Simulation summary

Formula & Space group & Case & Method & Remark & Result & measured \\
\hline
zinc sulfide ZnS & P6$_{2}$22, hexagonal & - & AMSET without the carriers' screening of phonons (r²SCAN's bands fitted to HSE06's, with spin-orbit coupling) & - & mobility of electrons at 600 K by AMSET 74 cm²/(V s); peak power factor with electrons at 600 K by AMSET 3.6 μW/(cm K²); Seebeck coefficient with 10¹⁹ electrons per cm³ at 600 K by AMSET -180 μV/K; peak figure of merit with electrons at 600 K for an assumed lattice 0.18; mobility of electrons at 600 K by AMSET along the second-best axis 75 cm²/(V s); rate at which polar phonons scatter electrons in the pure crystal at 600 K 119.7 per ps & - \\
rubidium palladium sulfide Rb$_{2}$Pd$_{3}$S$_{4}$ & Fmmm, orthorhombic & (001) slab & r²SCAN+rVV10 & - & surface energy 0.19 J/m2 & - \\
Na2LiAlF6 & P21/c & - & r²SCAN+rVV10 & - & volume 10.2 Å³/atom & volume 10.63 Å³/atom (293 K, diffraction) \\
K$_{2}$GeSi$_{6}$O$_{15}$ & Cc, monoclinic & - & DD-RSH-CAM with spin-orbit coupling & - & computed band gap 9.44 eV & - \\
Y2MoTe3O12 & Pnma & - & r²SCAN+rVV10 & - & density-of-states mass of the electrons 3.52 mₑ; density-of-states mass of the holes 3.66 mₑ; electrons' least distance to the next band, among the states near their edge 0.00 eV; electron mass in the lightest direction 0.99 mₑ; electron mass in the heaviest direction 44.16 mₑ; distance from the electrons' edge to the other spin's 0.00 eV & - \\
magnesium zirconium fluoride MgZrF$_{6}$ & P312, trigonal & - & r²SCAN & - & formation energy -3.85 eV/atom & - \\
Ba$_{3}$In$_{2}$O$_{5}$Cl$_{2}$ & I4/mmm, tetragonal & - & the Bethe-Salpeter equation for an X-ray absorption spectrum (on r²SCAN's bands) & at one of O's 2 sites & cross-section at the first peak of the O K edge by the Bethe-Salpeter equation 1.72 Mb & - \\
copper gallium selenide CuGa$_{5}$Se$_{8}$ & P$\bar{4}$2m, tetragonal & - & a fit to the RPA's screening (on r²SCAN's bands) & - & inverse range of the screening 1.21 Å⁻¹ & - \\
spinel AgIn$_{5}$S$_{8}$ & - & - & HSE & - & computed least direct gap 1.06 eV & - \\
Pr3NiSn7 & Amm2 & - & r²SCAN & - & width of the hyperbolic range of photon energy 0.00 eV; chroma C* 1; lightness L* 81.1; redness a* 1; yellowness b* 0.0; least plasma energy over polarisations 2.53 eV & - \\
(100) spinel CuTi$_{2}$S$_{4}$ surface & - & - & r²SCAN & - & surface energy 0.55 J/m2 & - \\
Ga$_{5}$As$_{3}$Te$_{3}$ & Cm, monoclinic & temperature: 300 & r²SCAN+rVV10 & - & lattice thermal conductivity along c at 300 K by the Boltzmann equation in r2SCAN 8.68 W/(m K) & - \\